DFT results

Ba2FeTiO6 in I4/mmm, tetragonal
functional: DFT-r2SCAN
volume: 12.7 Å³/atom

ordered In0.25Al0.75N in Pmn21, orthorhombic
functional: DFT-r2SCAN
theoretical band gap: 3.19 eV

TaPd2Cu in Pmmn
functional: DFT-r2SCAN
shear modulus: 74 GPa
Young's modulus: 198 GPa

tetragonal Sr2MgMoO6
functional: DFT-HSE06
theoretical least direct gap: 3.56 eV
measured: band gap = 2.7 eV (powder, diffuse reflectance)

CoAl3O6 in R-3
functional: DFT-r2SCAN
net magnetic moment: 0.00 μB/atom

LuCuHfS4 in P4122, tetragonal, neutral sulfur vacancy (VS)
functional: DFT-r2SCAN
change of the net moment by a vacancy: 0.00 μB

CaPbS2 in Cmmm
functional: DFT-HSE06
theoretical band gap: 2.70 eV

TiVSbO6 in Pca21
functional: r2SCAN+U
remark: the magnetic order is undecided
largest atomic moment: 1.53 μB
magnetisation: 0.00 T
lead of parallel spins over the best other order: 0.0 meV per magnetic atom

LiZnBe2AlS5 in Cmc21, orthorhombic
functional: DFT-HSE06
theoretical band gap: 4.22 eV

LiMgSn2Ta3WO16 in Cmm2, orthorhombic
functional: DFT-r2SCAN
density: 7.51 g/cm³
energy above competing phases: 14 meV/atom
cohesive energy: 6.27 eV/atom

Cd2In2Te5 in C2, (001) surface
functional: PET-MAD, on structures that it relaxed and DFT didn't
remark: on (001), with the saddle 0.17 eV below the gas
barrier to splitting gaseous H2S by a learned potential, which relaxed the structures: 0.00 eV

Zr4Ge3Si in Pmm2
functional: DFT-r2SCAN
net magnetic moment: 0.00 μB/atom

Li2SbAsO6 in R3, rhombohedral
functional: r2SCAN+rVV10
density: 4.98 g/cm³
energy above competing phases: 31 meV/atom
cohesive energy: 4.43 eV/atom

Mg4Be6O(PO4)6 in P23, cubic
functional: DFT-r2SCAN
formation energy: -2.73 eV/atom

CdSiN2 in Pna21, orthorhombic, carbon substitutional on nitrogen (CN)
functional: r2SCAN+rVV10, against HSE06's band edges
defect's donor level, below the conduction-band bottom: 2.41 eV
dopant acceptor level above the valence-band top: 1.42 eV
defect's deepest level, from the nearer band edge: 1.42 eV

L12 VAl3 in Pm-3m
functional: DFT-r2SCAN
shear modulus: 70 GPa
Young's modulus: 170 GPa

Li13InNb14O28 in R3
functional: DFT-r2SCAN
formation energy: -2.48 eV/atom

Pt4AlGe3 in Pm, monoclinic
functional: DFT-r2SCAN
bulk modulus: 165 GPa

Ru2O5 in P42/mnm
functional: DFT-r2SCAN
largest atomic moment: 1.20 μB
magnetisation: 0.00 T
lead of parallel spins over the best other order: -82 meV per magnetic atom

ZnThN2(112) slab in Pnma, orthorhombic
functional: DFT-r2SCAN
adsorption energy of whole CH4 in r2SCAN: -0.21 eV

V2Re in I4/mmm, tetragonal
functional: DFT (LDA)
density: 12.27 g/cm³
energy above competing phases: -12 meV/atom
states at Fermi level: 0.41 per eV per atom

LiFeO2 in Pna21
functional: r2SCAN+U
theoretical band gap: 3.54 eV

Ca7Bi2S10 in P-1, triclinic
functional: DFT-r2SCAN
bulk modulus: 55 GPa

ordered Sn0.125Ge0.75Si0.125 in I-42m, tetragonal
functional: DFT-HSE06
volume: 23.8 Å³/atom

Ti11B10 in Cmmm
functional: DFT-r2SCAN
remark: the magnetic order is undecided
largest atomic moment: 0.29 μB
magnetisation: 0.00 T
size of the spin polarisation at Fermi level: 0.00 %
lead of parallel spins over the best other order: -1 meV per magnetic atom

PbSiO3 in C2/c, monoclinic
functional: r2SCAN+rVV10
formation energy: -2.35 eV/atom
measured: PbSiO3 (phase not stated): formation enthalpy = -1145.7 kJ/mol (298 K)

Ir3GeSi2 in Pnma
functional: DFT-r2SCAN
bulk modulus: 221 GPa

NaGdO2 in I41/amd, tetragonal
functional: DFT-r2SCAN
bulk modulus: 100 GPa

face-centered cubic La
functional: r2SCAN+rVV10
density: 6.48 g/cm³
energy above competing phases: 10 meV/atom
cohesive energy: 4.22 eV/atom
states at Fermi level: 1.87 per eV per atom
measured: density = 6.19 g/cm³ (β, fcc); La (P63/mmc): cohesive energy = 4.491 eV per atom

AlGeTe in R-3m
functional: an optimally tuned hybrid with spin-orbit coupling
theoretical band gap: 1.25 eV

Li2BiSbO6(010) slab in Pnn2, orthorhombic
functional: DFT-r2SCAN
surface energy: 1.16 J/m2

CaLu2O4 in P4122
functional: a hybrid's calculation of manganese's light (HSE06 ΔSCF on r2SCAN+U's structure, scaled to measurement)
energy of Mn²⁺'s emission: 1.96 eV